Simulation summary

Within GGA-PBE, HfNb₃N₄ in #44 (ε_biax = +2% in the (100) plane) is found to have a theoretical band gap of 0.00 eV.
In₃Ga₂P₄As in #160 was studied in GGA-PBE, where its lattice parameter a equals 4.122 Å, its c equals 50.53 Å, its crystal density equals 4.575 g/cc, its mean nearest-neighbour distance equals 2.472 Å, its smallest first-neighbour distance of arsenic equals 2.514 Å and its d_max from As to its first coordination shell equals 2.670 Å.
4H-silicon carbide (shear strain of +2.4% between the [112̄0] and [11̄00] directions) was studied in HSE06@PBE, where its theoretical Eg^dir equals 4.331 eV. In experiments on unstrained SiC (cubic, F-43m), the smallest direct gap is 6.0 eV (300 K).
Cu4Br3Cl in Pm-3m was studied in GGA-PBE, where its E_f equals -0.17 eV per atom.
Cu₂GaAlTe₄ in #82 (under biaxial strain of +1% in the (001) plane, other dimensions fixed) was studied in GGA-PBEsol, where its theoretical Eg^dir equals 0.566 eV. When Cu2GaAlTe4 (alloy, I-42d) is measured, the band gap is 1.65 eV (film, optical absorption).
Ni₆GaAl in #123 (P = 4.5 GPa) was studied in WC, where its DOS near EF (about ±0.2 eV) equals 0.926 states/eV per atom, its spin polarization P close to the Fermi level equals -31.61 % and its largest on-site spin moment equals 0.224 μ_B.
Within GGA-PBEsol, vanadium dioxide (VO₂) in #139 (remark: doubtful: it includes the strain energy of another functional's geometry) is found to have an E_f of -2.43 eV per atom. In experiments on VO2 (II), the formation enthalpy is -721 kJ/mol (298 K).
Cd₂GeSiO₆ in #146 (uniaxial strain ε = +0.8% along [0001]) was studied in r²SCAN, where its V/N equals 10.9 Å3/atom.
FeCoNi₂ in #8 (ε_biax = +2% in the (001) plane) was studied in LDA (remark: doubtful), where its DOS near EF (about ±0.2 eV) equals 1.075 states/eV per atom, its average Fermi velocity equals 2.498 10⁵ m/s, its spin polarization P close to the Fermi level equals -59.69 %, its largest on-site spin moment equals 2.400 μ_B and its E_strain equals 9.092 meV/atom.
Within GGA-PBE, InGaPSb in P3m1 (-1.2% biaxial strain in the (0001) plane) is found to have a V/N of 27.6 Å3/atom.
Within LDA, manganese telluride (MnTe) in #194 (under biaxial strain of +1.5% in the (112̄0) plane, other dimensions fixed) is found to have a net magnetization of 0.00 Bohr magnetons per atom.
Within GGA-PBEsol, RuS2 in Pa-3 (on the lattice of RuSe2) is found to have a min. optical phonon freq. at Γ (imag. as negative) of 132.0 cm-1.
PtPd₂ in #139 was studied in rev-vdW-DF2, where its theoretical band gap equals 0.00 eV.
nickel selenide (NiSe) in #129 (keeping the CuSe lattice) was studied in r²SCAN+rVV10, where its mean nearest-neighbour distance equals 2.327 Å and its ⟨dNN⟩ (Ni site, 8-fold coordination) equals 2.487 Å.
Within GGA-PBE, Mg₂ZnAs₂ in #139 is found to have a theoretical band gap of 0.00 eV.
Bh-ordered CoPt was studied in PET-OMat-S (machine-learned potential) (remark: without LO-TO splitting), where its highest Γ-point phonon frequency equals 236 cm-1.
Within GGA-PBEsol, Al₃GaAs₄ in #215 (ε_biax = +4.5% in the (111) plane) (remark: doubtful: it includes the strain energy of another functional's geometry) is found to have an E_strain of 52.83 meV/atom.
Within PET-MAD-S 1.6 (machine-learned potential), rocksalt tin carbide is found to have a bulk modulus of 155 GPa.
Within revPBE, HfTaMo₂ in #123 is found to have a DOS near EF (about ±0.2 eV) of 1.262 states/eV per atom and an average Fermi velocity of 4.483 10⁵ m/s.
Within LDA (VWN), NiAu₂Sn in #216 is found to have a DOS near EF (about ±0.2 eV) of 0.555 states/eV per atom and an average Fermi velocity of 6.079 10⁵ m/s.
Within MACE-MPA-0 (machine-learned potential), Sn₄S₃Se in #65 (under biaxial strain of +2.25% in the (001) plane, other dimensions fixed) is found to have an E_strain of 9.447 meV/atom and a mean biaxial stress (tension positive) of 2.487 GPa.
2H-MoTe2 in P63/mmc (+3% biaxial strain in the (0001) plane) was studied in rev-vdW-DF2, where its min. optical phonon freq. at Γ (imag. as negative) equals 24.90 cm-1.
Within GGA-PBE, SnHfSi2O8 in P3m1 is found to have a hole effective mass (harmonic mean over directions) of 2.114 m0.
double perovskite La₂CrFeO₆ in #148 (uniaxial strain ε = +3% along [11̄00]) was studied in GGA-PBEsol, where its net magnetization equals 0.20 Bohr magnetons per atom.
Within HSE06@PBE, InGaN2 in P3m1 (-1.5% biaxial strain in the (0001) plane) is found to have a theoretical band gap of 1.47 eV. Experimentally, In0.5Ga0.5N (alloy, wurtzite, P63mc) has a band gap of 1.75 eV (film, 295 K, optical absorption).
LiAg2Ga in Fm-3m was studied in GGA-PBE (remark: without LO-TO splitting), where its highest Γ-point phonon frequency equals 319 cm-1.
Ti₄Al₂CN in #164 was studied in GGA-PBE, where its DOS near EF (about ±0.2 eV) equals 0.463 states/eV per atom.
Within HSEsol, a two-dimensional structure of SnGeTe₂ (remark: doubtful) is found to have a conduction band minimum below the vacuum level of 3.19 eV.
Co₄NiSi₁₀ in #87 was studied in GGA-PBE, where its E_f equals -0.47 eV per atom.
CV₂ in #164 (ε_biax = +2.25% in the (0001) plane) was studied in GGA-PBEsol, where its lattice parameter a equals 2.924 Å, its c equals 4.434 Å, its crystal density equals 5.762 g/cc, its mean nearest-neighbour distance equals 2.023 Å, its smallest first-neighbour distance of carbon equals 2.023 Å and its d_max from C to its first coordination shell equals 2.023 Å. In experiments on unstrained CV2 (Mo2C type, P-3m1), a = 2.9, c = 4.587 Å and the density is 5.75 g/cm³ (x-ray).
Within LAK, YGaAl₂N₄ in #111 (uniaxial strain ε = -1% along [001]) is found to have a theoretical band gap of 2.74 eV.
Pb₄CI₄ in #139 (keeping the Ca₄CI₄ lattice) was studied in r²SCAN, where its theoretical band gap equals 0.00 eV.